- Th3P4-type La3Se4: r²SCAN+D3 lattice constant a 9.048 Å [experiment: a = 9.06 Å (diffraction)]
- NaSb (P2_1/c, #14): DFT (r2SCAN) lattice constant a 6.796 Å, lattice constant b 6.340 Å, lattice constant c 12.493 Å, cell angle β 117.18 degrees [experiment: a = 6.8, b = 6.34, c = 12.48 Å (experimental cell quoted from Crystal Structures 1, on the paper's own axes)]
- rutile NiF2 (P42/mnm): DFT (r2SCAN) lattice constant a 4.649 Å, lattice constant c 3.061 Å [experiment: a = 4.65, c = 3.083 Å (rutile)]
- spinel LiTi2O4 (Fd-3m): revPBE lattice constant a 8.505 Å [experiment: a = 8.405 Å (spinel, powder X-ray diffraction)]
- orpiment (As2S3) (P21/c): r²SCANh lattice constant a 4.507 Å, lattice constant b 10.114 Å, lattice constant c 12.161 Å, cell angle β 111.32 degrees [experiment: a = 4.263, b = 9.606, c = 12.184 Å (monoclinic alpha (orpiment), 300 K, P21/c setting, synchrotron powder XRD, on the paper's own axes)]
- orthorhombic ZnGeN2 (Pna21): r²SCAN0 lattice constant a 5.419 Å, lattice constant b 6.401 Å, lattice constant c 5.152 Å [experiment: a = 5.467, b = 6.446, c = 5.191 Å (powder XRD, on the paper's own axes)]
- Li(H2SeO3)(HSeO3) (Pc): HSE06+D3 lattice constant a 5.391 Å, lattice constant b 7.856 Å, lattice constant c 7.021 Å, cell angle β 122.56 degrees
- K3Mo10O30 (C2/m): r²SCAN+rVV10 lattice constant a 18.109 Å, lattice constant b 7.521 Å, lattice constant c 9.824 Å, cell angle β 117.61 degrees
- Ag8GeS6 (Pna2_1, #33): BLYP (remark: it relaxed far from the starting structure) lattice constant a 15.706 Å, lattice constant b 7.898 Å, lattice constant c 11.170 Å [experiment: a = 15.147, b = 7.469, c = 10.584 Å (powder X-ray diffraction, on the paper's own axes)]
- YbKSiS4 (P2_1, #4): MS2 lattice constant a 6.393 Å, lattice constant b 6.610 Å, lattice constant c 8.542 Å, cell angle β 107.06 degrees [experiment: a = 6.316, b = 6.557, c = 8.571 Å (single crystal, 298 K, single-crystal X-ray diffraction, on the paper's own axes)]
- zircon VErO4: vdW-DF-cx lattice constant a 7.065 Å, lattice constant c 6.223 Å [experiment: a = 7.096, c = 6.273 Å (powder)]
- pyrite-type MnTe2 (Pa-3): DFT (r2SCAN) lattice constant a 6.951 Å [experiment: a = 6.94 Å (cP12)]
- Al2SrO4 (P2_1, #4): revPBE lattice constant a 5.246 Å, lattice constant b 9.000 Å, lattice constant c 8.629 Å, cell angle β 93.53 degrees [experiment: a = 8.444, b = 8.822, c = 5.16 Å (298 K, powder diffraction, on the paper's own axes)]
- CsCuZrS3 (Cmcm): vdW-DF-cx lattice constant a 3.744 Å, lattice constant b 15.211 Å, lattice constant c 9.747 Å [experiment: a = 3.781 Å (single crystal, 293 K, single-crystal X-ray diffraction, on the paper's own axes)]
- half-Heusler SnNiZr: B3LYP lattice constant a 6.171 Å [experiment: a = 6.11 Å (half-Heusler, MgAgAs type)]
- 2H-MoSe2 (P6_3/mmc, #194): vdW-DF-cx lattice constant a 3.281 Å, lattice constant c 12.918 Å [experiment: a = 3.292, c = 12.936 Å (X-ray diffraction)]
- FeCuS2 (I-42d, #122): DFT (r2SCAN) lattice constant a 5.262 Å, lattice constant c 10.398 Å [experiment: a = 5.25 Å (chalcopyrite)]
- ThCr2Si2-type Pd2LaAs2: PBE0 lattice constant a 4.337 Å, lattice constant c 10.296 Å
- spinel Cr2CdO4: HSEsol lattice constant a 8.522 Å [experiment: a = 8.589 Å (cubic spinel, single crystal, 10 K, x-ray diffraction)]
- D019 Al3Y: r²SCANh lattice constant a 6.263 Å, lattice constant c 4.620 Å [experiment: a = 6.276, c = 4.582 Å (Ni3Sn type, single crystal, X-ray diffraction)]
- Ca2AlTaO6 (P21/c): DFT-PBEsol lattice constant a 5.344 Å, lattice constant b 5.421 Å, lattice constant c 9.274 Å, cell angle β 125.04 degrees
- OsSe2 (Pa-3, #205): HSE06+D3 lattice constant a 5.876 Å [experiment: a = 5.945 Å (pyrite type)]
- FeKO2 (Pbca, #61): vdW-DF-cx lattice constant a 5.520 Å, lattice constant b 11.102 Å, lattice constant c 15.869 Å [experiment: a = 5.6, b = 11.26, c = 15.941 Å (320 K, neutron powder diffraction, on the paper's own axes)]
- AgPdI3O9 (P-1, #2): hybrid DFT (HSE06) (remark: it relaxed far from the starting structure) lattice constant a 7.565 Å, lattice constant b 8.492 Å, lattice constant c 8.326 Å, cell angle α 64.49 degrees, cell angle β 79.43 degrees, cell angle γ 85.12 degrees